{"compound": "USi3", "space_group": "Pm-3m, #221", "method": "r²SCAN", "local spin moment on U [μB]": 1.07}
{"compound": "rutile SnO2", "space_group": "P42/mnm", "measured": "a = 4.738, c = 3.187 Å (tetragonal)", "method": "r2SCANh", "lattice parameter along the a axis [angstrom]": 4.743, "unit-cell parameter c [angstrom]": 3.188}
{"compound": "aragonite CaCO3", "space_group": "Pnma, #62", "method": "B3LYP", "calculated smallest direct band-gap energy Eg,dir [eV]": 6.50}
{"compound": "MnPd", "space_group": "Pm-3m, #221", "measured": "volume 15.63 Å³/atom (diffraction)", "method": "PET-OMATPES (a learned potential that was trained on r2SCAN), at its own relaxed structure and not DFT's", "remark": "in space group P4/mmm", "volume [Å³/atom]": 15.0}
{"compound": "YCl3", "space_group": "C2/m", "measured": "formation enthalpy -1000 kJ/mol, or -2.591 eV/atom (298 K, evaluated from experimental literature data)", "method": "r²SCAN", "E_form [eV/atom]": -2.63}
{"compound": "triclinic Ag2Mo2O7", "measured": "static permittivity 13.3 (ceramic, microwave frequency, sintered at 460 °C)", "method": "r2SCAN+rVV10", "static k value": 15.7}
{"compound": "Nb4AlC3 MAX phase", "measured": "a = 3.13, c = 24.121 Å (powder, X-ray diffraction)", "method": "MS2", "lattice parameter along the a axis [angstrom]": 3.133, "unit-cell parameter c [angstrom]": 24.208}
{"compound": "rocksalt LiH", "measured": "highest zone-centre phonon 590.4 cm⁻¹ (zone-centre TO phonon)", "method": "PBE0", "remark": "without LO-TO splitting", "highest phonon wavenumber at q = 0 (without LO–TO splitting) [cm-1]": 605}